Computed values

When cubic TiW2 (space group Fd-3m, cubic) is calculated with SevenNet-l3i5 (machine-learned potential), the formation energy is -0.02 eV/atom.
We ran r²SCAN on trigonal ordered Al0.25Ga0.75P0.75Sb0.25 (space group P3m1, trigonal) and found that its formation energy is -0.43 eV/atom.
We ran HSE on tetragonal YPd5Te (space group P4/mmm, tetragonal) and found that its formation energy is -0.84 eV/atom.
When cubic LaSn3P4 (space group Pm-3m, cubic) is calculated with HSE (remark: doubtful: it includes the strain energy of another functional's geometry), the formation energy is -0.29 eV/atom.
When rhombohedral ordered Hg0.8Zn0.2Se0.2Te0.8 (space group R3m, rhombohedral) is calculated with N12, the formation energy is -0.19 eV/atom.
Experimentally, CdAl2O4 (Fd-3m) has a formation enthalpy of -1917 kJ/mol (298 K, Kubaschewski's thermochemical tables). We ran r²SCAN+D3(BJ) on spinel cadmium aluminate and found that its formation energy is -2.73 eV/atom.
When monoclinic Hf2ZrSSe5 (space group Cm, monoclinic) is calculated with PET-OMAD-S+D3(BJ) (machine-learned potential), the formation energy is -1.38 eV/atom.
We ran r²SCAN on triclinic Sb3AsNb4O16 (space group P1, triclinic) and found that its formation energy is -2.24 eV/atom.